First-principles data

trigonal gallium tin selenide (GaSnSe3) (P-31m, no. 162), biaxially strained by -0.75% in the (0001) plane
functional: r2SCAN+D3(BJ)
wavenumber of the lowest-lying optical phonon at the Brillouin zone centre (negative if imaginary): 37.84 cm-1

tetragonal scandium silver silicide (ScAg2Si2) (I4/mmm, no. 139)
functional: r2SCAN meta-GGA
wavenumber of the lowest-lying optical phonon at the Brillouin zone centre (negative if imaginary): 76.05 cm-1

trigonal indium gallium selenide (InGaSe2) (P3m1, no. 156)
functional: r2SCAN+D3(BJ)
wavenumber of the lowest-lying optical phonon at the Brillouin zone centre (negative if imaginary): 17.78 cm-1

trigonal lead manganese iodide (Pb2MnI6) (P-31m, no. 162)
functional: r2SCAN+rVV10
wavenumber of the lowest-lying optical phonon at the Brillouin zone centre (negative if imaginary): 13.26 cm-1

WC-type TaC (P-6m2, no. 187), shear strain of +1.12% between the [11-20] and [1-100] directions
functional: PET-OMat-S (machine-learned potential)
wavenumber of the lowest-lying optical phonon at the Brillouin zone centre (negative if imaginary): 413.1 cm-1

Mg3Y2La (P4/mmm), on the lattice of Mg3Y2Sc
functional: DFT (PBEsol)
wavenumber of the lowest-lying optical phonon at the Brillouin zone centre (negative if imaginary): 85.13 cm-1

orthorhombic Nb11Fe intermetallic (Immm, no. 71)
functional: DFT (PBEsol)
wavenumber of the lowest-lying optical phonon at the Brillouin zone centre (negative if imaginary): 105.0 cm-1

B2 FeCo (Pm-3m, no. 221), biaxially strained by +2.4% in the (110) plane
functional: HISS
wavenumber of the lowest-lying optical phonon at the Brillouin zone centre (negative if imaginary): 253.4 cm-1

monoclinic gallium aluminum oxide (Ga2Al3O8) (C2/m, no. 12), biaxially strained by +2% in the (010) plane
functional: DFT (PBEsol)
wavenumber of the lowest-lying optical phonon at the Brillouin zone centre (negative if imaginary): 156.4 cm-1

hexagonal magnesium cadmium zinc telluride (MgCdZnTe3) (P63mc, no. 186)
functional: PET-OMAD-S (machine-learned potential)
wavenumber of the lowest-lying optical phonon at the Brillouin zone centre (negative if imaginary): 18.35 cm-1
Tr(κL)/3 at 300 K: 4.182 W/(m·K)
lattice thermal conductivity κ⊥ (normal to c) at 300 K: 4.448 W/(m·K)
c-axis phonon thermal conductivity κph at T = 300 K: 3.650 W/(m·K)
isotopically pure lattice thermal conductivity κ_pure at 300 K, averaged over x, y and z: 4.287 W/(m·K)

monoclinic Bi2Si2O7 (C2/m, no. 12), external pressure of 3 GPa
functional: r2SCAN meta-GGA
wavenumber of the lowest-lying optical phonon at the Brillouin zone centre (negative if imaginary): 59.61 cm-1
⟨ε∞⟩: 3.994
direction-averaged n(0): 1.998

cubic lithium yttrium nickel silicide (LiYNiSi) (F-43m, no. 216), with the lattice vectors of LiYPdSi
functional: r2SCAN meta-GGA
wavenumber of the lowest-lying optical phonon at the Brillouin zone centre (negative if imaginary): 116.5 cm-1

trigonal hafnium tin sulfide (Hf2SnS6) (P-3m1, no. 164)
functional: r2SCAN+D3(BJ)
wavenumber of the lowest-lying optical phonon at the Brillouin zone centre (negative if imaginary): 19.45 cm-1

cubic ZnCs2GeCl6 (Fm-3m, no. 225)
functional: DFT-LDA
wavenumber of the lowest-lying optical phonon at the Brillouin zone centre (negative if imaginary): 50.29 cm-1

tetragonal tin silicide (SnSi5) (I-4m2, no. 119)
functional: PET-OMAD-S (machine-learned potential)
wavenumber of the lowest-lying optical phonon at the Brillouin zone centre (negative if imaginary): 76.00 cm-1
Tr(κL)/3 at 300 K: 29.95 W/(m·K)
lattice thermal conductivity κ⊥ (normal to c) at 300 K: 35.12 W/(m·K)
isotopically pure lattice thermal conductivity κ_pure at 300 K, averaged over x, y and z: 31.98 W/(m·K)

C49 HfSi2 (Cmcm), +1.5% biaxial strain in the (010) plane
functional: DFT (PBEsol)
wavenumber of the lowest-lying optical phonon at the Brillouin zone centre (negative if imaginary): 108.5 cm-1

tetragonal Bi2O2Se (I4/mmm, no. 139), biaxially strained by -1.5% in the (110) plane
functional: r2SCAN meta-GGA
wavenumber of the lowest-lying optical phonon at the Brillouin zone centre (negative if imaginary): 30.29 cm-1
Tr(κL)/3 at 300 K: 2.467 W/(m·K)
lattice thermal conductivity κ⊥ (normal to c) at 300 K: 3.009 W/(m·K)
c-axis phonon thermal conductivity κph at T = 300 K: 1.382 W/(m·K)
isotopically pure lattice thermal conductivity κ_pure at 300 K, averaged over x, y and z: 2.480 W/(m·K)
observed: unstrained Bi2O2Se (I4/mmm): thermal conductivity 1 W/(m K) (polycrystal, 295 K, measured total); unstrained Bi2O2Se (I4/mmm): thermal conductivity 1.74 W/(m K) (single crystal, in the basal plane, 300 K, frequency-domain thermoreflectance), thermal conductivity 0.92 W/(m K) (single crystal, along c, 300 K, frequency-domain thermoreflectance)

tetragonal Ge4AsP3 (I4mm, no. 107)
functional: r2SCAN meta-GGA
wavenumber of the lowest-lying optical phonon at the Brillouin zone centre (negative if imaginary): 79.11 cm-1

trigonal SnVS2Se2 (P-3m1, no. 164), with the lattice vectors of NbSnS2Se2
functional: rVV10
wavenumber of the lowest-lying optical phonon at the Brillouin zone centre (negative if imaginary): 24.46 cm-1

ilmenite TiNiO3
functional: r2SCAN meta-GGA
remark: not the ground state
wavenumber of the lowest-lying optical phonon at the Brillouin zone centre (negative if imaginary): 194.9 cm-1

NiZn2 (P-3m1)
functional: HSE06 hybrid DFT
wavenumber of the lowest-lying optical phonon at the Brillouin zone centre (negative if imaginary): 90.20 cm-1

Ta2Sn2S7Se (P3m1), +0.75% uniaxial strain along [11-20]
functional: rVV10
wavenumber of the lowest-lying optical phonon at the Brillouin zone centre (negative if imaginary): 17.71 cm-1

tetragonal In2CuAsTe2 (I-4m2, no. 119)
functional: PBEsol+D3
wavenumber of the lowest-lying optical phonon at the Brillouin zone centre (negative if imaginary): 33.49 cm-1

tetragonal manganese zinc silicide (MnZnSi) (I4/mmm, no. 139)
functional: PET-OMat-S (machine-learned potential)
wavenumber of the lowest-lying optical phonon at the Brillouin zone centre (negative if imaginary): 67.85 cm-1